Calculated properties

* WCu (R-3m): SevenNet-0 (machine-learned potential) average volume per atom 14.7 Å3/atom
* CaBi2Pb (P4/mmm), -0.5% uniaxial strain along [100]: DFT (LDA) average volume per atom 28.5 Å3/atom
* SnHgCu2Se4 (I-4), +2% (001) biaxial strain: SevenNet-l3i5 (machine-learned potential) average volume per atom 25.8 Å3/atom [measured: unstrained SnHgCu2Se4 (I-42m): volume = 24.25 Å³/atom (diffraction)]
* MnFePtNi5 (P4/mmm), -0.5% biaxial strain in the (100) plane: MACE-MPA-0 (machine-learned potential) average volume per atom 11.9 Å3/atom
* Mo3Nb (Cmmm): DFT (LDA) average volume per atom 15.5 Å3/atom
* Li6NBr3 (Fm-3m), 12 GPa: rSCAN average volume per atom 13.9 Å3/atom [measured: Li6NBr3 (Fm-3m) at ambient pressure: volume = 17.59 Å³/atom (diffraction)]
* AlInCu2S4 (I-4), +1% (001) biaxial strain: PBE+D3(BJ) average volume per atom 19.9 Å3/atom
* VTaSc2O8 (I-4): MACE-MPA-0 (machine-learned potential) average volume per atom 11.2 Å3/atom